In$_{3}$PSb$_{2}$ in I$\bar{4}$m2, under biaxial strain of +1.5% in the (001) plane by PET-MAD-S 1.6 (machine-learned potential) => cell volume per atom 32.0 Å^3/atom
Te in Pm$\bar{3}$m, under uniaxial strain of -2% in the [110] direction by rSCAN => cell volume per atom 32.2 Å^3/atom [lab value: unstrained Te (P3121): volume = 33.94 Å³/atom (diffraction)]
hexagonal Mg$_{2}$Ni, 20 GPa by r²SCAN => cell volume per atom 13.8 Å^3/atom [lab value: Mg2Ni (P6222) at ambient pressure: volume = 17.25 Å³/atom (diffraction)]
LiGeNO in Pca2$_{1}$ by PBEsol => cell volume per atom 10.9 Å^3/atom
Ta2MoVC4 in C2/m, -1% biaxial strain in the (001) plane by MACE-MPA-0 (machine-learned potential) => cell volume per atom 10.4 Å^3/atom
NbN in Fm-3m by r²SCAN => cell volume per atom 11.0 Å^3/atom [lab value: volume = 10.50 Å³/atom (diffraction)]
CuO in P6$_{3}$/mmc, 2 GPa by r²SCAN+rVV10 => cell volume per atom 11.7 Å^3/atom [lab value: CuO (C2/c) at ambient pressure: volume = 10.13 Å³/atom (diffraction)]
CsVAs$_{2}$Te$_{7}$ in C2 by PBE => cell volume per atom 42.9 Å^3/atom
GeSi$_{3}$O$_{8}$ in Immm, under biaxial strain of +0.75% in the (001) plane by PBE => cell volume per atom 8.6 Å^3/atom
InAlPAs in P3m1, -0.8% biaxial strain in the (0001) plane by revPBE+D3(BJ) => cell volume per atom 23.4 Å^3/atom
K2InGaCl6 in Fm-3m by SevenNet-0 (machine-learned potential) => cell volume per atom 30.9 Å^3/atom
SbPN$_{2}$Cl$_{4}$ in Cm by PET-OMat-S+D3(BJ) (machine-learned potential) => cell volume per atom 24.7 Å^3/atom
BiP3Se2Te4 in Imm2, at 6 GPa by PBEsol (remark: doubtful: it relaxed to a cell whose proportions differ from the given one's by over 8%) => cell volume per atom 22.4 Å^3/atom
Ta3SbO10 in P4mm, at 9 GPa by PBEsol => cell volume per atom 17.6 Å^3/atom
19H-SiC, under biaxial strain of +1% in the (10$\bar{1}$0) plane by SevenNet-0 (machine-learned potential) => cell volume per atom 10.6 Å^3/atom [lab value: unstrained SiC (P3m1): volume = 10.34 Å³/atom (diffraction)]
Sn$_{5}$Ge$_{4}$Si in Cm by r²SCAN => cell volume per atom 28.3 Å^3/atom
TiSn$_{3}$S$_{4}$Se$_{4}$ in Cm, under uniaxial strain of +3% in the [100] direction by PBEsol => cell volume per atom 24.3 Å^3/atom
tetradymite-type Sb$_{2}$SeTe$_{2}$ in R$\bar{3}$m, under biaxial strain of +1.6% in the (0001) plane by PET-OMAD-S+D3(BJ) (machine-learned potential) => cell volume per atom 28.2 Å^3/atom [lab value: unstrained Sb2SeTe2 (R-3m): volume = 30.32 Å³/atom (302 K, diffraction)]
SiSn in P3m1 by MACE-MPA-0 (machine-learned potential) => cell volume per atom 27.4 Å^3/atom
TaNb$_{3}$As$_{2}$Bi$_{2}$ in Pmm2 by PBEsol => cell volume per atom 19.8 Å^3/atom
TaNbC$_{2}$ in P$\bar{6}$, under uniaxial strain of +0.75% in the [0001] direction by PET-OMat-S (machine-learned potential) => cell volume per atom 12.4 Å^3/atom
Ge$_{5}$Si$_{3}$ in P3m1, under uniaxial strain of +2.4% in the [1$\bar{1}$00] direction by GFN1-xTB (tight binding) => cell volume per atom 23.6 Å^3/atom
gray tin (Sn) by PET-OMAD-S (machine-learned potential) => cell volume per atom 34.8 Å^3/atom [lab value: volume = 34.19 Å³/atom (diffraction)]
Y$_{2}$ScAlN$_{4}$ in P2/m by r²SCAN => cell volume per atom 12.3 Å^3/atom
SnSiO$_{4}$ in P2$_{1}$, 6 GPa by rigid-ion Morse (force field) => cell volume per atom 11.1 Å^3/atom
CdCl2-type NiCl2 in R-3m, at 4.5 GPa by PBE+D3(BJ) => cell volume per atom 17.5 Å^3/atom [lab value: NiCl2 (R-3m) at ambient pressure: volume = 20.31 Å³/atom (diffraction)]
TiGe in F$\bar{4}$3m by PET-OMat-S (machine-learned potential) => cell volume per atom 25.0 Å^3/atom
Gd$_{3}$AlB in Pm$\bar{3}$m by PBE => cell volume per atom 25.7 Å^3/atom
Ag$_{2}$PbAsI in P3m1, under biaxial strain of -1.5% in the (0001) plane by PBEsol => cell volume per atom 26.4 Å^3/atom
ferroelectric orthorhombic ZrO$_{2}$ by LDA => cell volume per atom 11.0 Å^3/atom [lab value: volume = 11.28 Å³/atom (diffraction)]
BaSrZr$_{2}$O$_{6}$ in Imm2 by SevenNet-l3i5+D3(BJ) (machine-learned potential) => cell volume per atom 14.6 Å^3/atom
Sn$_{2}$SiGeO$_{8}$ in Pmmm, under biaxial strain of -0.5% in the (001) plane by rigid-ion Morse (force field) => cell volume per atom 10.3 Å^3/atom